Calculated properties

With r2SCAN meta-GGA, we obtain for orthorhombic O1 Ti2 (Pbcn) (spin-orbit: if heavy) a ρ$_{ph}$(300 K) along the best-conducting direction (r2SCAN, SOC-corrected where applicable) of 31.83 μΩ·cm, a maximum-to-minimum directional resistivity ratio from r2SCAN with any spin-orbit coupling correction of 1.78, a resistivity due to phonon scattering at 77 K, calculated with Ziman's formula of 3.10 μΩ·cm, a d ln ρ$_e$-ph/dT at T = 300 K (r2SCAN, SOC-corrected where applicable) of 0.422 % per K, a τ$_{Drude}$ (300 K, r2SCAN, SOC-corrected where applicable) of 20.7 fs and a plasma energy ħω_p calculated with r2SCAN, including any SOC shift of 2.39 eV.

Calculations on DyScSe3 (Pnma) with r²SCAN+rVV10 (remark: 4f moments left out) yield a magnetic moment of 0.00 μB/atom.

With HSE06 hybrid DFT, we obtain for Ca11Fe2N10 (Cm) a theoretical lowest direct bandgap of 1.60 eV.

Calculations on monoclinic N3 Ti3 V1 (Cm) with DFT (PBEsol) yield a cell volume per atom of 10.2 Å^3/atom.

With r²SCAN, at 300 K with vibrations, we obtain for 2H-CuScO2 (P63/mmc) a vibrationally corrected r²SCAN volume at 300 K of 12.81 Å^3/atom. Experimentally, CuScO2 (P63/mmc) has a volume of 12.77 Å³/atom (50 K, diffraction).

Calculations on tetragonal Fe1 O6 Ra2 W1 (I4/mmm) with r²SCAN+U yield an enthalpy of formation of -2.59 eV/atom.

Calculations on tetragonal As2 Cd1 (I4$_1$22) (temperature: 300, grain: 50) with Boltzmann equation in PET-MAD, on a structure that the potential relaxed and DFT didn't yield a direction-averaged κ$_L$ for 50 nm grains at 300 K from the phonon BTE with an MLIP of 1.69 W m-1 K-1.

With HSE06 hybrid DFT, we obtain for tetragonal Mn1 S2 Zn1 (P-4m2) a magnetic moment of 0.00 μB/atom.

Calculations on orthorhombic Ni1 Zn2 (Immm) with r2SCAN meta-GGA yield a theoretical bandgap energy of 0.00 eV.

Calculations on orthorhombic Fe3 O12 Sb2 Ta1 (Cmmm) with r²SCAN+U yield a maximum local magnetic moment of 4.03 Bohr magnetons, a μ_0M_s of 0.00 T and an energy advantage of parallel spin alignment over the best alternative arrangement of -22.1 meV per magnetic atom.

Calculations on tetragonal O1 Ti1 V3(102) (P4/mmm) with DFT (PBEsol) yield a work function of 4.75 eV.

With r²SCAN+rVV10, we obtain for monoclinic Cs2 Ge1 Mg1 Te4 (C2) a mass per unit volume of 4.45 g cm⁻³, a decomposition energy ΔE$_d$ (compound minus competing phases) of 8 meV atom⁻¹ and an E$_{coh}$ of 3.06 eV/atom.